Simulation summary

We ran GW (G₀W₀@PBE) on Ba2SnTiO6 (No. 38) (uniaxial strain ∥ [001]: +1.5%) and found that its theoretical minimum vertical band gap is 4.246 eV.
When ordered SnS0.5Te0.5 (No. 123) (at a pressure of 0.5 GPa) is calculated with GGA-PBE, the lowest Γ-point phonon frequency excluding acoustic modes (imaginary reported as negative) is -115.8 cm-1.
When Ba3Ti2O7 (No. 42) (under biaxial strain of +2% in the (001) plane) is calculated with GGA-PBE (remark: doubtful), the harmonic mean of the directional hole effective masses is 1.436 m0.
When TaVSe2 (No. 166) is calculated with GGA-PBEsol (remark: doubtful), the crystal density is 10.02 g cm⁻³, the ⟨dNN⟩ is 2.588 Å, the lattice parameter a is 3.131 Å, the cell length c is 22.81 Å and the average Se-site bond length (6 nearest neighbors) is 2.624 Å.
We ran rVV10 on V4Ag5 (I4/mmm) (remark: doubtful: it includes the strain energy of another functional's geometry) and found that its ΔEf is 0.26 eV per atom.
When zinc-blende Si0.5Sn0.5 is calculated with vdW-DF-cx, the relative total energy (R-3m phase taken as zero) is -72.78 meV per atom.
When a sheet of Pt2STe (+1% uniaxial strain along a shortest lattice vector) is calculated with r²SCAN (remark: doubtful), the E_vac − EF is 4.71 eV.
We ran rigid-ion Morse (force field) on BaTiO3 (No. 38) (uniaxial strain ∥ [100]: +3%) (remark: doubtful) and found that its cell volume per atom is 12.9 Å³/atom. As measured, unstrained BaTiO3 (Amm2) has a volume of 12.87 Å³/atom (diffraction).
We ran MEAM (force field) on Cu3Au-type PtNi3 and found that its cell volume per atom is 12.0 Å³/atom.
When ordered Cd0.5Zn0.5S0.75Se0.25 (No. 156) (under biaxial strain of +1% in the (0001) plane) is calculated with MACE-MPA-0 (machine-learned potential), the strain energy is 1.420 meV per atom and the average in-plane stress (σxx + σyy)/2 (tensile > 0) is 0.934 GPa.
When Pb2BiTaO6 (Fm-3m) is calculated with MACE-MPA-0 (machine-learned potential), the cell volume per atom is 16.0 Å³/atom.
We ran revPBE on GeSi3 (P3m1) (at 2 GPa) and found that its cell volume per atom is 21.0 Å³/atom.
When TiPt3SSe7 (No. 6) (at a pressure of 4 GPa) is calculated with r2SCAN+D3(BJ), the cell volume per atom is 19.5 Å³/atom.
When PdTe2 (No. 164) is calculated with rev-vdW-DF2, the cell volume per atom is 24.7 Å³/atom. In the lab, it shows a volume of 23.90 Å³/atom (113 K, diffraction).
When a 2D sheet of CdO (in-plane εxx = εyy = +1.2%) is calculated with DFT-LDA (remark: doubtful), the strain energy is 6.895 meV per atom and the mean in-plane 2D stress (positive = tensile) is 1.893 N/m.
We ran GGA-PBEsol on SrFeSiO2 (No. 123) and found that its ΔEf is -0.73 eV per atom.
When HfCrNO (R3m) is calculated with GGA-PBE, the theoretical band-gap energy is 0.00 eV.
We ran HSE03 on a 2D sheet of FeI2 (in-plane εxx = εyy = -2.4%) and found that its maximum site-projected spin moment is 3.564 μB.
We ran SevenNet-0 (machine-learned potential) on Li2TiWO6 (No. 123) (remark: without LO-TO splitting) and found that its ω_max(Γ) is 842 cm-1.
We ran DFT-LDA on Hg2PBr (R3m) (+3% biaxial strain in the (0001) plane, other dimensions held) and found that its DOS within ~0.2 eV of EF is 0.103 states/eV per atom, its strain energy is 19.42 meV per atom and its average in-plane stress (σxx + σyy)/2 (tensile > 0) is 3.466 GPa.
When ordered Hf0.6Zr0.4C (No. 12) (uniaxial strain ∥ [001]: +0.8%) is calculated with WC, the DOS within ~0.2 eV of EF is 0.147 states/eV per atom.
When TlI-type TlCl (No. 63) is calculated with DFT-LDA, the theoretical band-gap energy is 1.98 eV. Experiment gives TlCl (Pm-3m) a band gap of 3.22 eV (indirect).
When ordered InP0.25As0.25Sb0.5 (No. 160) (strained +1.5% in shear between [1-100] and [0001]) is calculated with PET-OMat-S (machine-learned potential), the strain energy is 0.440 meV per atom and the shearing stress (τ) is 0.283 GPa.
We ran GGA-PBE on CuGaSSe (No. 9) (at a pressure of 4 GPa) and found that its harmonic mean of the directional hole effective masses is 0.279 m0.
We ran GGA-PBEsol on NaLiZnS2 (No. 119) (remark: without LO-TO splitting) and found that its ω_max(Γ) is 450 cm-1.
We ran GGA-PBEsol on phenacite-type Ge3N4 (under biaxial strain of -4.5% in the (0001) plane) and found that its cell volume per atom is 11.8 Å³/atom.
When WMo3S3Se5 (P3m1) (+1.6% biaxial strain in the (0001) plane) is calculated with GFN1-xTB (tight binding), the cell volume per atom is 19.4 Å³/atom.
We ran GGA-PBE on ordered PtGe0.5Si0.5 (No. 14) and found that its DOS within ~0.4 eV of EF is 0.285 states/eV per atom.
When CaNi4O8 (No. 166) is calculated with PW91, the maximum site-projected spin moment is 1.213 μB.
When Sc2GaP3 (No. 187) is calculated with MACE-MPA-0 (machine-learned potential), the cell volume per atom is 18.5 Å³/atom.
When AgCuPdSn (No. 160) is calculated with PET-OMat-S (machine-learned potential), the ΔEf is -0.15 eV per atom.
We ran PBE+D3(BJ) on AlB5N6 (No. 38) (at a pressure of 3 GPa) and found that its first-shell N bond distance (max.) is 1.536 Å and its ΔV/V0 is -7.087 %.